How well do first-principles methods describe Ruddlesden–Popper Li2SrNb2O7 (Cmcm)?

### Volume
| source | value | notes |
|---|---|---|
| HSE06 | 11.67 Å³/atom | calculated |
| PBE | 12.03 Å³/atom | calculated |
| PBEsol | 11.64 Å³/atom | calculated |
| r2SCAN | 11.73 Å³/atom | calculated |
| PET-MAD-S 1.6 (machine-learned potential) | 11.69 Å³/atom | calculated |
| PET-OMat-S (machine-learned potential) | 12.24 Å³/atom | calculated |
| MACE-MPA-0+D3(BJ) (machine-learned potential) | 11.99 Å³/atom | calculated |
| experiment | 11.74 Å³/atom | diffraction |